Calculated properties

Compound & Space group & Case & Theory & Remark & Result & expt. \\
\hline
Ga6N5P & Cm & biaxially strained by +3% in the (001) plane & DFT (PBE) & - & unit-cell edge length a 12.71 Å; b-axis lattice constant 3.430 Å; cell parameter along the c axis 7.792 Å; crystallographic density Dx 5.287 g/cm3; nearest-neighbor distance averaged over all atoms 2.023 Å; shortest N–neighbor distance in the first coordination shell 1.980 Å & - \\
ordered Sn0.5Si0.5S2 & P-4m2 & - & DFT-LDA & - & elastic constant C13 17.80 GPa; elastic constant C33 34.54 GPa; elastic constant C44 14.05 GPa; Poisson's ratio νH in the Hill approximation 0.282 & - \\
Sb2SeTe2 & - & atomically thin sheet & DFT-LDA & - & lowest zone-centre optic mode frequency (negative when imaginary) 48.20 cm^-1 & - \\
RuRhAl2 & P4/mmm & under uniaxial strain of +1% in the [110] direction & MACE-MPA-0 (machine-learned potential) & - & total energy per atom referenced to zero strain 1.337 meV per atom; longitudinal stress in uniaxial tension (+) or compression (−) 3.153 GPa & - \\
Bi2Te3 & R-3m & - & MS2 & doubtful: the gap is so narrow that the bands may be inverted & directional harmonic mean hole mass ⟨1/mh*⟩⁻¹ 0.055 m0 & hole mass = 0.2 m_e (300 K) \\
orthorhombic lead difluoride & - & biaxially strained by -1% in the (010) plane & DFT (PBEsol) & - & volume 15.6 Å3/atom & unstrained PbF2 (Pnma): volume = 16.01 Å³/atom (diffraction) \\
4H-elemental silver & - & - & RPBE+D3 & - & calculated band gap Eg 0.00 eV & Ag (phase not stated): band gap = 0 eV (a metal, no gap) \\
In2Ga3AsN6 & P3m1 & - & PET-OMAD-S (machine-learned potential) & - & heat of formation -0.07 eV/atom & - \\
ZrCdH3 & Cmcm & - & SevenNet-l3i5 (machine-learned potential) & - & lowest zone-centre optic mode frequency (negative when imaginary) 20.22 cm^-1 & - \\
KFe2F7 & Cmmm & - & r2SCAN meta-GGA & - & net spin moment 0.00 μB per atom & - \\
InAuO & Cmme & - & MACE-MPA-0 (machine-learned potential) & without LO-TO splitting & highest Γ-point phonon frequency 543 cm^-1 & - \\
zinc-blende tin carbide & - & - & SCAN & - & calculated band gap Eg 0.93 eV & - \\
CaNi2SiO6 & Cc & - & PBE+U & - & volume 11.4 Å3/atom & - \\
Cu2MnSnS4 & Fmm2 & - & WC & - & heat of formation -0.41 eV/atom & - \\
pyrophanite (manganese(II) titanate) & R-3 & - & PBE+U & - & volume 11.2 Å3/atom & volume = 10.89 Å³/atom (diffraction) \\
calcite-type ferric borate & R-3c & - & MACE-MPA-0 (machine-learned potential) & not the ground state & lowest zone-centre optic mode frequency (negative when imaginary) 189.4 cm^-1 & - \\
NbMoN2 & P63/mmc & biaxially strained by +3% in the (0001) plane & PET-OMAD-S (machine-learned potential) & - & total energy per atom referenced to zero strain 33.96 meV per atom; mean in-plane normal stress in the tension-positive convention 16.83 GPa & - \\
AlScTa2O8 & P2 & - & DFT (PBE) & - & electron band mass 1.84 m0 & - \\
TiTa2NbCo8 & R3m & - & MACE-MPA-0 (machine-learned potential) & - & heat of formation -0.23 eV/atom & - \\
In6TeS5 & - & atomically thin sheet, uniaxial Δa/a0 = +0.75%, with a the shortest lattice vector & HSE06@PBE & - & calculated band gap Eg 2.64 eV & - \\
Ta2WC3 & P-3m1 & - & PET-OMat-S (machine-learned potential) & without LO-TO splitting & highest Γ-point phonon frequency 640 cm^-1 & - \\
α-molybdenum disilicide & I4/mmm & under uniaxial strain of +1.6% in the [110] direction & rSCAN & - & calculated band gap Eg 0.00 eV & - \\
In3GaSb4 & P-43m & - & DFT-LDA & - & compression modulus 50 GPa & - \\
WVSe2Te2 & - & sheet, +6% uniaxial strain along a shortest lattice vector & PW91 & - & calculated band gap Eg 0.00 eV & - \\
Pb2HfZrO6 & P4/mmm & 8 GPa & DFT (PBE) & - & unit-cell edge length a 4.108 Å; cell parameter along the c axis 8.217 Å; crystallographic density Dx 9.344 g/cm3; nearest-neighbor distance averaged over all atoms 2.219 Å; shortest O–neighbor distance in the first coordination shell 2.042 Å; largest O–ligand distance in the first coordination shell 2.067 Å & - \\
CoNiCu & I4mm & - & DFT (PBE) & - & net spin moment 0.75 μB per atom & - \\
ordered Zr0.5Ti0.5Se2 & P-4m2 & 2 GPa & DFT (PBE) & - & volume 22.8 Å3/atom & Zr0.5Ti0.5Se2 (P2/m) at ambient pressure: volume = 23.13 Å³/atom (diffraction) \\
hafnium germanate & Pnc2 & - & DFT-LDA & doubtful: it relaxed to a cell whose proportions differ from the given one's by over 8% & volume 9.9 Å3/atom & HfGeO4 (I41/a): volume = 10.34 Å³/atom (diffraction) \\
LiGaSiO4 & C2/m & 4 GPa & DFT (PBEsol) & - & electron band mass 0.42 m0 & - \\
WMo2ReS8 & P3m1 & biaxially strained by +2% in the (0001) plane & PBE+D3(BJ) & - & maximum local spin moment 0.432 μ_B; total energy per atom referenced to zero strain 7.626 meV per atom; mean in-plane normal stress in the tension-positive convention 3.964 GPa & - \\
MnLi2Sn & Fm-3m & - & DFT-LDA & - & average DOS within approximately ±0.2 eV of the Fermi level 0.582 states/eV per atom; mean magnitude of the group velocity on the Fermi surface 4.487 10⁵ m/s; spin polarization near the Fermi level -48.02 %; maximum local spin moment 3.545 μ_B & - \\
Sn2SiS4 & P21/c & +3% uniaxial strain along [010] & rev-vdW-DF2 & - & directional harmonic mean hole mass ⟨1/mh*⟩⁻¹ 1.484 m0; total energy per atom referenced to zero strain 1.518 meV per atom; longitudinal stress in uniaxial tension (+) or compression (−) 0.714 GPa & - \\